Calculated properties

According to DFT (PBEsol), tetragonal Li1 Mg6 Mn1 O8 (space group P4/mmm) (+2% biaxial strain in (100), no Poisson relaxation) has a mean NN distance of 2.047 Å, a shortest bond length from Li to its first coordination sphere of 2.098 Å and a distance from Li to its farthest first-shell neighbor of 2.361 Å.
According to PBEsol+D3(BJ), anatase TiO2 ((001)-plane biaxial strain: -2%) has a volume per atom of 11 Å^3/atom. As measured, unstrained TiO2 (I41/amd) has a volume of 11.35 Å³/atom (298 K, diffraction).
At the DFT (PBE) level, tetragonal ordered SrZr0.5Hf0.5O3 (space group I4/m) shows a volume per atom of 14 Å^3/atom.
According to GFN1-xTB (tight binding), Sn3Ge6Si (space group R3m) (-0.5% biaxial strain in the (0001) plane) has an energy relative to the unstrained structure of 0.488 meV per atom and a mean in-plane stress σ_∥ (positive = tensile) of -0.571 GPa.
According to HSE06@PBE, orthorhombic ordered W0.5Mo0.5O3 (space group Amm2) has a calculated bandgap of 1.8 eV.
At the rev-vdW-DF2 level, tetragonal Br1 Hg1 (space group I4/mmm) ([110]–[001] shear strain: +2.25%) shows a conduction-band effective mass of 0.32 mₑ.
At the MACE-MPA-0 (machine-learned potential) level, tetragonal Au1 Ga1 Te2 (space group P4/nmm) shows a volume per atom of 25 Å^3/atom.
According to HSE06@PBE, K3Na2Cl5 (space group Immm) (+0.5% uniaxial strain along [010]) has a calculated bandgap of 6.4 eV.
According to r2SCAN meta-GGA, trigonal ordered Hf1.5Ti0.5AlC (space group P3m1) has an electronic density of states near the Fermi level (within about 0.2 eV) of 0.301 states/eV per atom.
At the DFT (PBEsol) level, tetragonal C1 Cu2 N2 (space group I4/mmm) (remark: doubtful: the gap is so narrow that the bands may be inverted) shows a direction-averaged hole mass m_h (harmonic mean) of 0.816 mₑ.
At the r2SCAN+rVV10 level, tetragonal ordered PbHf0.5Zr0.5O3 (space group P4/mmm) (in the unit cell of Pb2HfTiO6) shows a direction-averaged hole mass m_h (harmonic mean) of 0.437 mₑ.
At the r2SCAN+SOC level, Pt2CuAl6 (space group I4/mmm) (-0.75% biaxial strain in the (001) plane) shows an electronic density of states near the Fermi level (within about 0.2 eV) of 0.344 states/eV per atom, an energy relative to the unstrained structure of 0.852 meV per atom and a mean in-plane stress σ_∥ (positive = tensile) of -1.238 GPa.
At the DFT (PBEsol) level, tetragonal Al1 La2 O6 Ru1 (space group P4/mmm) shows a volume per atom of 11 Å^3/atom.
According to PBE+U, cubic Fe2 In1 Tm1 (space group Fm-3m) has a magnetic moment per atom of 1.5 μB/atom.
At the rigid-ion Morse (force field) level, monoclinic ordered Mg0.125Zn0.875O (space group Pm) (+1.6% strain along [010], no Poisson relaxation) shows an energy relative to the unstrained structure of 1.872 meV per atom and a uniaxial normal stress (compression negative) of 3.193 GPa.
According to GFN1-xTB (tight binding), Sn7Si (space group P3m1) (+0.75% biaxial strain in the (10-10) plane) has a volume per atom of 33 Å^3/atom.